First-principles data

[r2SCAN] SrCuSF (P4/nmm): calculated band gap = 2.0 eV; vs experimental value: band gap 3.1 eV
[r2SCAN] Sc₄Ti₂C₅ (C2/m): bulk modulus = 146 GPa